DFT results

monoclinic AgC2N3 (P2_1/m, #11), (100) surface by r²SCAN+rVV10 (remark: perhaps lowered by a distortion) → surface energy σ 0.19 J m-2
hexagonal Co3Ni (P6_3/mmc, #194) by DFT (r2SCAN) → rigidity modulus 114 GPa, Young modulus 293 GPa
orthorhombic Be8SnTe10 (P222_1, #17) by r²SCAN+rVV10 → rigidity modulus 34 GPa, Young modulus 83 GPa
orthorhombic LaCrO3 by DFT (r2SCAN) → atomic volume 11.7 Å3/atom [experimental value: volume 11.77 Å³/atom (diffraction)]
orthorhombic VO2F (Cmcm, #63) by r²SCAN+U (remark: without LO-TO splitting) → highest optical phonon frequency at Γ 1139 cm⁻¹
orthorhombic LuHf3Be4Ge4 (Fmm2, #42), (111) surface by DFT (r2SCAN) → surface energy σ 1.68 J m-2
Rh3InBi2 (P63/mcm), (10-11) surface by r²SCAN+rVV10 → work function 4.40 eV
tetragonal Y3AlSi5 (I4_1md, #109), (118) surface by DFT-PBEsol → surface energy σ 0.89 J m-2
(NO)F·3HF (Cc) by r²SCAN+rVV10 → ΔEf -1.32 eV per atom
rhombohedral SiClF3 (R3m, #160), (02-21) surface by r²SCAN+rVV10 → surface energy σ 0.10 J m-2
tetragonal CdSi7P2 (I-4m2, #119) by DFT (r2SCAN) → K0 90 GPa
hexagonal Pr3HfAs2F7 (P6_3/mmc, #194) by DFT (r2SCAN) → static εr 28.1
cubic Sc2NiCu (Fm-3m, #225) by r²SCAN+rVV10 → ΔEf -0.36 eV per atom
orthorhombic CoPt2RhO5 (Imm2, #44), gap: HSE06, wavelength: 365, period: 100, width: 30, height: 150 by r²SCAN+U, with independent particles → film n at 365 nm 2.11, optical constant k of the film at 365 nm 1.14
monoclinic Sc2Si4O11 (C2, #5) by hybrid DFT (HSE06) → computed band-gap energy 6.46 eV
orthorhombic CsPrCdS3 (Cmcm, #63) by DFT (r2SCAN) → crystal density 4.32 g/cc
monoclinic InSi2P (P2_1, #4) by r²SCAN+rVV10 (remark: without LO-TO splitting) → highest optical phonon frequency at Γ 488 cm⁻¹
LaInS2 (R-3m) by a fit to the RPA's screening (on r²SCAN's bands) → screening parameter 1.21 Å⁻¹
hexagonal La3ZnTiS7 (P6_3, #173), gap: HSE06, wavelength: 589, thickness: 30 by r²SCAN with independent particles and HSE06's gap, where absorption reaches 1 per μm → photon energy at which the absorption coefficient reaches 1 μm⁻¹ 1.79 eV
tetragonal Cd2AuAlS4 (I-42m, #121) by G0W0 from r²SCAN → G0W0 quasiparticle lifetime of electrons 15 eV above the conduction band minimum 0.68 fs
Li2Cd3GeTe3Se2S (Cm) by G0W0 from r²SCAN (with r²SCAN's spin-orbit coupling added) → computed lowest direct G₀W₀ quasiparticle gap including SOC 1.92 eV, computed direct QP gap minus fundamental QP gap (G_0W_0, SOC included) 0.00 eV
cubic Y4C3 (I-43d, #220) by DFT (r2SCAN) → crystal density 5.32 g/cc, ΔE vs. competing phases 53 meV atom⁻¹, energy of cohesion 6.01 eV per atom
rhombohedral AlSiS3 (R-3, #148) by HSE06+D3 → ΔEf -0.94 eV per atom
LaDyTi2O5S2 (C2/m), (100) surface by DFT (r2SCAN) (remark: 4f levels left out) → ionisation energy 6.58 eV
monoclinic Mg6Be24Se25S5 (Pm, #6) by r²SCAN+rVV10 → magnetization M 0.00 μB/atom
orthorhombic K4LiAlO4 (Pbca, #61) by DFT (r2SCAN) → magnetization M 0.00 μB/atom
tetragonal BiOI (P4/nmm), temperature: 300 by r²SCAN+rVV10 → lattice thermal conductivity along the c axis at room temperature (BTE, r2SCAN) 0.57 W/mK
orthorhombic PrNi5P2 (Immm, #71) by DFT (r2SCAN) → bulk resistivity at room temperature 55.0 μΩ cm
ZnB4S7 (C2) by a fit to the RPA's screening (on r²SCAN's bands) → screening parameter 1.36 Å⁻¹
KMgHF2 (Pmma) by r²SCAN+rVV10 → K0 62 GPa
orthorhombic CsHgSbTe3 (Pmn2_1, #31) by DFT (r2SCAN) → atomic volume 43.1 Å3/atom
cubic Lu2Sn2O7 (Fd-3m, #227) by hybrid DFT (HSE06) → magnetization M 0.00 μB/atom